Zn3SeTe2 in P3m1 by Stillinger-Weber (force field) → elastic constant C<sub>44</sub> 22.29 GPa
GeS, 2D sheet, +1.5% biaxial strain in its plane by DFT-PBE (remark: doubtful: it relaxed to a cell whose proportions differ from the given one's by over 8%) → IP 5.16 eV
Hf<sub>3</sub>ZrTi<sub>2</sub>N<sub>6</sub> in P-1, triclinic, -0.8% biaxial strain in the (001) plane by DFT-PBEsol (remark: doubtful: it relaxed to a cell whose proportions differ from the given one's by over 8%) → DOS near E<sub>F</sub> (about ±0.4 eV) 0.353 states/eV per atom, E<sub>strained</sub> − E<sub>unstrained</sub> 2.107 meV per atom, avg. in-plane stress (+ = tension) -4.034 GPa
PdPtSbSn in P3m1, trigonal by DFT-PBEsol → volume 20.1 A^3/atom
SnSi<sub>11</sub> in P3m1, trigonal by DFT (LDA) → volume 20.5 A^3/atom
trirutile-type Li<sub>2</sub>MoF<sub>6</sub> in P4<sub>2</sub>/mnm, tetragonal by RPBE (remark: doubtful) → DOS near E<sub>F</sub> (about ±0.4 eV) 0.395 states/eV per atom, spin polarization around the Fermi energy 100 %
WMoS3Se in P3m1, +2% biaxial strain in the (0001) plane, other dimensions held by PBE+D3(BJ) → mean nearest-neighbour distance 2.440 Å, shortest S–neighbor distance in the first coordination shell 2.413 Å, first-shell S bond distance (max.) 2.429 Å
EuSrS<sub>2</sub> in P4/mmm, tetragonal by DFT-PBE → volume 26.5 A^3/atom
ordered HfSe<sub>1.5</sub>Te<sub>0.5</sub> in Cm, monoclinic, P3m1 order by rSCAN (remark: doubtful: it includes the strain energy of another functional's geometry) → energy relative to the P21/m ordering -0.192 meV per atom
ordered W<sub>0.25</sub>Mo<sub>0.75</sub> in Cmmm, orthorhombic by DFT-PBE → DOS near E<sub>F</sub> (about ±0.2 eV) 0.600 states/eV per atom, avg. Fermi velocity v<sub>F</sub> 7.229 10⁵ m/s
InGaAlSb<sub>3</sub> in Imm2, orthorhombic, +1% biaxial strain in the (100) plane by PET-OMat-S (machine-learned potential) (remark: without LO-TO splitting) → highest phonon wavenumber at q = 0 (without LO–TO splitting) 302 cm-1
Ga4PAs3 in Amm2, -3% biaxial strain in the (001) plane by PBEsol+SOC → directionally averaged hole effective mass (harmonic mean) 0.112 m₀
CsO3Cl in R3m by DFT-HSE06 → theoretical energy band gap 7.09 eV
Ti<sub>9</sub>Nb in P-6m2, hexagonal, at 10 GPa by DFT-PBEsol → volume 15.7 A^3/atom
MnCoAs<sub>4</sub> in P2/m, monoclinic, +1% biaxial strain in the (001) plane by DFT-PBEsol → volume 15.2 A^3/atom
AlBN2 in P3m1, -1.5% biaxial strain in the (0001) plane by DFT-PBEsol → volume 8.0 A^3/atom
Ta2Nb2WGe5 in R-3m by DFT-PBEsol → mass density 10.49 g/cm^3, mean nearest-neighbour distance 2.576 Å, length of lattice vector a 3.663 Å, cell length c 44.72 Å, avg. NN distance at the Ge site (6 neighbors) 2.587 Å
TaPt3 in Pm-3m by DFT (LDA) → elastic constant C<sub>44</sub> 84.57 GPa, Poisson's ratio (Voigt–Reuss–Hill average) 0.372, v<sub>L</sub> (polycrystal) 4.473 km s⁻¹, aggregate shear-wave velocity V<sub>S</sub> 2.017 km s⁻¹, Debye temperature from elastic constants 273.7 K
CaZrPd<sub>4</sub>P<sub>4</sub> in C2/m, monoclinic, -1% biaxial strain in the (100) plane by DFT-PBE → volume 16.2 A^3/atom
Pb<sub>2</sub>SnTiO<sub>6</sub> in P4mm, tetragonal by PBE0 → theoretical minimum direct energy gap 4.005 eV
Ti<sub>2</sub>IrPdSi<sub>4</sub> in Pm, monoclinic, +3% biaxial strain in the (001) plane by MACE-MPA-0 (machine-learned potential) → E<sub>strained</sub> − E<sub>unstrained</sub> 12.24 meV per atom, avg. in-plane stress (+ = tension) 4.438 GPa
Ti in P6/mmm by DFT-r2SCAN → DOS near E<sub>F</sub> (about ±0.4 eV) 0.912 states/eV per atom
MoZrSe<sub>4</sub>, 2D sheet, on the lattice of MoReSe4 by PW91 → work function φ 5.40 eV
SnRuPb₂O₆ in P4/mmm by DFT-PBE → DOS near E<sub>F</sub> (about ±0.2 eV) 0.341 states/eV per atom, spin polarization around the Fermi energy -7.87 %, largest local magnetic moment (spin contribution) 0.833 Bohr magnetons
ScCu<sub>2</sub>InO<sub>4</sub> in P2/m, monoclinic by vdW-DF-C09 → volume 13.3 A^3/atom
Ba3CaAs2O in P4/mmm by MACE-MPA-0 (machine-learned potential) → K<sub>0</sub> 28 GPa
cubic CdF<sub>2</sub> by BLYP → volume 14.3 A^3/atom; vs experimental value: volume = 13.03 Å³/atom (diffraction)
ErAuAl in F-43m, cubic by DFT-r2SCAN (remark: doubtful) → volume 23.3 A^3/atom
ordered Hg<sub>0.5</sub>Mg<sub>0.5</sub>S in P3m1, trigonal, +2% uniaxial strain along [0001], other dimensions held by DFT-r2SCAN → theoretical minimum direct energy gap 1.131 eV
AlBP<sub>2</sub> in R3m, rhombohedral by PET-MAD-S 1.6 (machine-learned potential) → volume 15.9 A^3/atom
Y<sub>4</sub>O<sub>4</sub>SeTe in C2/m, monoclinic by DFT-PBEsol → CBM effective mass 2.49 m₀
Ca<sub>3</sub>Pt<sub>3</sub>CdPb in R-3m, rhombohedral by DFT-PBEsol → volume 23.0 A^3/atom